At the r²SCAN level, AuNbTiTa [P4mm] (on the lattice of HfTiNbAu) shows a mean distance to the nearest neighbour of 2.841 Å and a mean distance from the Ta site to its 14 nearest neighbours of 3.070 Å.
According to r²SCAN+D3(BJ), 1T-HfSe2 [P-3m1] has a volume of 25.2 Å³ per atom.
At the HSE level, Zn5STe4 [I-4m2] shows a computed smallest direct gap of 2.079 eV.
According to MS1, CuV [Pm-3m] has a volume of 12.6 Å³ per atom.
According to GGA-PBEsol, YAg2 [I4/mmm] has a phonon-limited resistivity at 300 K of 10.6 μΩ cm.
According to GGA-PBEsol, AlNi6Si [P4/mmm] has a density of states within about 0.2 eV of the Fermi level of 0.943 states/eV per atom, a spin polarisation near the Fermi level of -18.36 % and a largest spin moment on one atom of 0.113 μB.
At the WC level, IrTiP [F-43m] shows a bulk modulus of 199 GPa.
At the GGA-PBEsol level, In2SbAs [P-4m2] shows a density of 5.643 g/cm³, a mean distance to the nearest neighbour of 2.716 Å, a lattice constant a of 4.468 Å, a lattice constant c of 12.57 Å and a mean distance from the Sb site to its 4 nearest neighbours of 2.796 Å.
According to r²SCAN+D4, α-NaS [P-62m] (remark: doubtful: it includes the strain energy of another functional's geometry) has a formation energy of -1.06 eV per atom. When NaS (P-62m) is measured, the formation enthalpy is -397 kJ/mol for Na2S2 (298 K).
According to PET-OMat-S (machine-learned potential), ceria (CeO2) [Fm-3m] (-0.8% biaxial strain in the (001) plane) has an energy relative to the unstrained cell of 2.099 meV/atom and a mean in-plane stress, positive in tension of -3.091 GPa.
At the evGW@r²SCAN level, LaSeCl [F-43m] (remark: doubtful: the result may have an error that comes from the set-up or the analysis) shows a median energy of the optical transitions of 9.246 eV.
At the GGA-PBEsol level, Heusler TiCo2Mn shows a volume of 11.9 Å³ per atom.
At the MACE-MPA-0 (machine-learned potential) level, Sr2ScO3H [I4mm] shows a bulk modulus of 100 GPa.
According to r²SCAN+D3(BJ), IrLiSe2 [R-3m] has a formation energy of -0.69 eV per atom.
At the GGA-PBEsol level, ZnBe2SSe2 [Cmc21] shows a volume of 17.5 Å³ per atom.
At the HISS level, SrLaAuSTe2 [Cmcm] (-0.8% biaxial strain in the (001) plane) shows a computed smallest direct gap of 1.724 eV.
At the PET-OMAD-S (machine-learned potential) level, In4PSb3 [R3m] (on the lattice of Ga4PSb3) (remark: without LO-TO splitting) shows a highest zone-center phonon of 362 cm⁻¹.
At the GGA-PBEsol level, L12 Al3Ti [Pm-3m] shows a Poisson's ratio (Hill average) of 0.230, a longitudinal speed of sound in a polycrystal of 7.783 km/s, a transverse speed of sound in a polycrystal of 4.612 km/s and an elastic Debye temperature of 611.3 K. As measured, Al3Ti (I4/mmm) has a Poisson's ratio of 0.18. As measured, Al3Ti (I4/mmm) has a Debye temperature of 681 K (single crystal, 295 K, from elastic constants, ultrasonic velocities).
According to GGA-PBEsol, CdS [R3m] (remark: without LO-TO splitting) has a highest zone-center phonon of 296 cm⁻¹. When CdS (F-43m) is measured, the highest zone-centre phonon is 246 cm⁻¹ (film, 4.1 nm, 100 K, in situ resonant Raman).
According to PET-OMAD-S (machine-learned potential), AlSr3 [P4/mmm] (remark: without LO-TO splitting) has a highest zone-center phonon of 179 cm⁻¹.
According to r²SCAN, MgRbCsSe2 [I-4m2] (remark: doubtful) has a hole mass (harmonic mean over directions) of 4.160 m_e.
According to MS0, Pd3Al [P63/mmc] has a density of states within about 0.2 eV of the Fermi level of 0.863 states/eV per atom.
According to r²SCAN, Cd5S3Se2 [I-4m2] (+1% uniaxial strain along [001]) has an energy relative to the unstrained cell of 0.213 meV/atom and a uniaxial stress, positive in tension of 0.259 GPa.
According to HSE, Zn2Co3Hf [P4/mmm] (on the lattice of VCo3Zn2) has a computed band gap of 0.00 eV.